We ran r²SCAN+rVV10 on NiAs-type MnSb (space group P6_3/mmc, #194) and found that its density of states within about 0.2 eV of the Fermi level is 0.414 states/eV per atom, its spin polarisation near the Fermi level is 9.43 % and its largest spin moment on one atom is 3.652 μB. In experiments on it, the ordered moment is 3.3 μB (powder, for Mn, 293 K, form factor extrapolated to H = 0, neutron diffraction).
We ran GGA-PBEsol on In2GaSb3 (space group Imm2, #44) (uniaxial [100] strain of +2.4%) and found that its lattice constant a is 4.630 Å, its lattice constant b is 13.54 Å, its lattice constant c is 6.290 Å, its density is 5.601 g/cm³, its mean distance to the nearest neighbour is 2.717 Å and its shortest distance from Ga to its first shell of neighbours is 2.649 Å.
When HfWCN (space group Pmn2_1, #31) is calculated with PET-MAD-S 1.6 (machine-learned potential), the energy of formation is -0.8 eV per atom.
We ran PET-MAD-S 1.6 (machine-learned potential) on Pb3HgVP4 (space group P-43m) and found that its energy of formation is 0.2 eV per atom.
We ran GGA-PBEsol on vacancy-ordered double perovskite Rb2TiCl6 and found that its volume is 27 Å³ per atom. Measurements on it find a volume of 27.13 Å³/atom (diffraction).
We ran rev-vdW-DF2 on NbWTe4 (space group P-6m2, #187) and found that its lattice constant a is 3.601 Å, its lattice constant c is 13.89 Å, its density is 8.381 g/cm³, its mean distance to the nearest neighbour is 2.770 Å, its shortest distance from Te to its first shell of neighbours is 2.748 Å and its longest distance from Te to its first shell of neighbours is 2.793 Å.
When HfTaWC (space group P-6m2, #187) is calculated with vdW-DF2, the density of states within about 0.2 eV of the Fermi level is 0.880 states/eV per atom.
When LaSnAlTiO6 (space group F-43m, #216) (uniaxial [111] strain of +1%) is calculated with SCAN (remark: doubtful: the cell isn't fully relaxed), the mean electron mass is 1.45 electron masses.
We ran GGA-PBE on SrAg2Si2 (space group I4/mmm, #139) (at 3 gigapascals) and found that its lattice constant a is 4.354 Å, its lattice constant c is 10.42 Å, its density is 6.043 g/cm³, its mean distance to the nearest neighbour is 2.631 Å, its shortest distance from Ag to its first shell of neighbours is 2.614 Å and its longest distance from Ag to its first shell of neighbours is 2.614 Å. As measured, SrAg2Si2 (ThCr2Si2 type, I4/mmm) at ambient pressure has a = 4.38, c = 10.48 Å (X-ray diffraction) and a density of 5.94 g/cm³ (X-ray density, X-ray diffraction).
When ZrRuN2 (space group R-3m, #166) ((0001)-plane biaxial strain: -2%) is calculated with GGA-PBE, the lowest optical phonon at the zone centre (negative if imaginary) is -125.7 cm⁻¹.
When rutile GeO2 (space group P4_2/mnm, #136) is calculated with GGA-PBE, the volume is 10 Å³ per atom. In the lab, it shows a volume of 9.26 Å³/atom (diffraction).
We ran PET-MAD-S 1.6 (machine-learned potential) on Ag6InBi (space group Pmm2, #25) (remark: without LO-TO splitting) and found that its top optical phonon is 142 cm⁻¹.